{"compound": "CuGaO2", "space_group": "Pna2_1", "system": "(010) in-plane biaxial strain of -2.4%", "method": "r²SCANh", "remark": "doubtful", "theoretical band gap [eV]": 0.7, "measured": "unstrained CuGaO2 (Pna21): band gap = 1.47 eV (powder, diffuse reflectance absorption edge)"}
{"compound": "Pb4SSe2Te", "space_group": "F222", "method": "HSE06", "theoretical band gap [eV]": 0.5}
{"compound": "SbIn3Se6", "space_group": "P2_1/m", "method": "HSE06", "theoretical band gap [eV]": 1.7}
{"compound": "Ba2ScBiZr2O9", "space_group": "Cmmm", "method": "LDA", "theoretical band gap [eV]": 2.0}
{"compound": "Na4UO5", "space_group": "I4/m", "method": "M08-SO", "theoretical band gap [eV]": 8.1}
{"compound": "Mg2LuBiO6", "space_group": "R3", "method": "HSE06", "theoretical band gap [eV]": 3.5}
{"compound": "SbNS2Cl6", "space_group": "Immm", "method": "PBEsol+D3", "theoretical band gap [eV]": 1.7}
{"compound": "B-Ta2O5", "system": "biaxially strained by +2% in the (100) plane, cell otherwise fixed", "method": "evGW@r²SCAN", "theoretical band gap [eV]": 5.2, "measured": "unstrained Ta2O5 (phase not stated): band gap = 3.9 eV"}
{"compound": "Y4SiGeSe2", "space_group": "Cmmm", "method": "r2SCAN", "theoretical band gap [eV]": 0.0}
{"compound": "Sr2VPtO6", "space_group": "Fm-3m", "method": "EV93", "theoretical band gap [eV]": 0.0}
{"compound": "C4H9NO2S", "space_group": "P-1", "method": "GW (G₀W₀@PBEsol)", "theoretical band gap [eV]": 7.5}
{"compound": "KMgCuS2", "space_group": "P2/c", "method": "PBEsol+D3(BJ)", "theoretical band gap [eV]": 2.3}
{"compound": "Ti2NbCo4Ge4", "space_group": "Immm", "method": "LDA", "theoretical band gap [eV]": 0.0}
{"compound": "La2Fe2SiGe3", "space_group": "P-1", "method": "HSE06", "theoretical band gap [eV]": 0.0}
{"compound": "Ni2Co7", "space_group": "Immm", "system": "lattice fixed to that of Ni2Cu7", "method": "r²SCAN+rVV10", "theoretical band gap [eV]": 0.0}
{"compound": "GdNbO4", "space_group": "C2/c", "system": "+2% strain along [010], no Poisson relaxation", "method": "PBE0", "remark": "doubtful: the k-points may have missed a band edge, or a crossing of bands", "theoretical band gap [eV]": 5.9, "measured": "GdNbO4 (C2/c): optical gap = 4.93 eV (from a fit that allows for excitons, at an unstated temperature, by diffuse reflectance, on a powder)"}
{"compound": "Li2BaPH", "space_group": "Cmcm", "method": "evGW0@r²SCAN", "theoretical band gap [eV]": 2.4}
{"compound": "Ca4As2HBr", "space_group": "R3m", "system": "R3m order with 20% unlike pairs", "method": "PBEsol", "theoretical band gap [eV]": 1.3}
{"compound": "KBiZr2O6", "space_group": "R3", "method": "r2SCAN", "theoretical band gap [eV]": 3.9}
{"compound": "H6InGaN2F6", "space_group": "Cm", "system": "(001) in-plane biaxial strain of +2%", "method": "r2SCAN", "theoretical band gap [eV]": 5.5}
{"compound": "PbCoS2", "space_group": "P4/nmm", "method": "HSE06", "remark": "doubtful", "theoretical band gap [eV]": 0.7}
{"compound": "SeOH2", "space_group": "Pca2_1", "system": "at 6 GPa", "method": "LDA", "theoretical band gap [eV]": 1.8}
{"compound": "MnVB6", "space_group": "Cm", "method": "LDA", "theoretical band gap [eV]": 0.0}
{"compound": "Hf2S", "space_group": "P6_3/mmc", "method": "AM05", "theoretical band gap [eV]": 0.0}
{"compound": "KScSe2", "space_group": "P3m1", "method": "DD-RSH-CAM", "theoretical band gap [eV]": 3.1}
{"compound": "VNi2Al", "space_group": "P4/mmm", "method": "PBEsol", "theoretical band gap [eV]": 0.0, "measured": "VNi2Al (Heusler, Fm-3m): band gap = 0 eV (a metal, no gap)"}
{"compound": "Ag2CuAl2", "space_group": "I4/mmm", "method": "HSE06", "theoretical band gap [eV]": 0.0}
{"compound": "HfNbGaC", "space_group": "Pm", "system": "lattice fixed to that of TaNbGaC", "method": "PBEsol", "theoretical band gap [eV]": 0.0}
{"compound": "C4H6O2Se2", "space_group": "P-1", "system": "lattice fixed to that of C4H6O2S2", "method": "rVV10", "theoretical band gap [eV]": 1.5}
{"compound": "Ag4In4Se5S3", "space_group": "P1", "system": "(001) in-plane biaxial strain of +1%", "method": "HSE06", "theoretical band gap [eV]": 1.3}
{"compound": "ZrCoSi", "space_group": "Pnma", "system": "(100) in-plane biaxial strain of -1.5%", "method": "PBEsol", "theoretical band gap [eV]": 0.0}
{"compound": "VSe2", "space_group": "P-3m1", "system": "↑↓↑↓ spin stacking of (10-10) planes", "method": "rev-vdW-DF2", "theoretical band gap [eV]": 0.0}